Calculated properties

Within rev-vdW-DF2, MgPb3O4 [I4mm, no. 107] (remark: doubtful) is found to have a m_h* (harmonic average over directions) of 3.165 m0.

In experiments on ScN (NaCl type, Fm-3m) at ambient pressure, the density is 4.34 g/cm³ (298 K). In experiments on ScN (rocksalt, Fm-3m) at ambient pressure, a = 4.502 Å. Within GGA-PBEsol, ScN (scandium(III) nitride) [Fm-3m, no. 225] (at 9 GPa) is found to have a cell length a of 4.408 Å, a crystallographic density D_x of 4.574 g/cc, an average distance from each atom to its closest neighbor of 2.204 Å and a mean bond length between the Sc site and its 6 nearest neighbours of 2.204 Å.

Within Stillinger-Weber (force field), a sheet of WMoTe4 (+1.5% uniaxial strain in its plane, at right angles to a shortest lattice vector) is found to have an E_strained − E_unstrained of 2.095 meV atom⁻¹ and a uniaxial stress (tension positive) of 1.211 N/m.

Within GGA-PBEsol, PbRu2SnO6 [P4/mmm, no. 123] is found to have a cell length a of 3.923 Å, a c lattice constant of 7.841 Å, a crystallographic density D_x of 8.589 g/cc and an average distance from each atom to its closest neighbor of 2.118 Å.

Within HSE06@PBE, Cs2SiCl2F4 [I4/mmm, no. 139] (-0.5% biaxial strain in the (110) plane) is found to have a calculated band gap E_g of 7.0 eV.

Ga3AlP3As [Cm, no. 8] (+2% biaxial strain in the (001) plane) was studied in GGA-PBE, where its m_h* (harmonic average over directions) equals 0.189 m0, its E_strained − E_unstrained equals 7.229 meV atom⁻¹ and its mean in-plane stress σ_∥ (positive = tensile) equals 2.724 GPa.

PdPt3 [R-3m, no. 166] was studied in GGA-PBEsol, where its heat of formation equals 0.0 eV atom⁻¹.

Within rVV10, RuIr5 [C2/m, no. 12] (-3.6% uniaxial strain along [001], other dimensions held) is found to have a calculated band gap E_g of 0.0 eV.

Within GGA-PBEsol, YCr6Ge6 [P6/mmm, no. 191] (+1% uniaxial strain along [0001]) is found to have a near-Fermi-level density of states (DOS, window half-width ≈ 0.4 eV) of 0.800 states/eV per atom, an E_strained − E_unstrained of 1.397 meV atom⁻¹ and an applied uniaxial stress (σ > 0 for tension) of 3.581 GPa.

Within r²SCAN, B2 AlCo [Pm-3m] is found to have a near-Fermi-level density of states (DOS, window half-width ≈ 0.2 eV) of 0.360 states/eV per atom and a Fermi-surface average of v_F of 3.276 10⁵ m/s.

MgCdGa4O8 [F-43m, no. 216] was studied in HSE06@PBE, where its calculated smallest direct gap equals 3.883 eV.

Within GGA-PBE, LaB2 [P6/mmm, no. 191] (+1.5% biaxial strain in the (11-20) plane) (remark: without LO-TO splitting) is found to have a highest Γ-point phonon frequency of 589 cm-1.

Within LDA, Zr4AgCu [C2/m, no. 12] (+2.25% uniaxial strain along [010], other dimensions held) is found to have a calculated band gap E_g of 0.0 eV.

Pb2BiTaS6 [C2/m, no. 12] was studied in GGA-PBE, where its effective mass of electrons equals 0.29 m0.

Within rev-vdW-DF2, SnGeBi4Te8 [C2/m, no. 12] is found to have a cell length a of 27.85 Å, a cell parameter along the b axis of 4.403 Å, a c lattice constant of 7.641 Å, a crystallographic density D_x of 7.291 g/cc, an average distance from each atom to its closest neighbor of 3.070 Å and a β (conventional cell) of 95.34 °.

When InP (P63mc) is measured, the band gap is 1.42 eV (nanostructure, 300 K, photoluminescence). WZ indium monophosphide (+3.6% uniaxial strain along [0001]) was studied in PBE0@PBE, where its calculated band gap E_g equals 1.7 eV.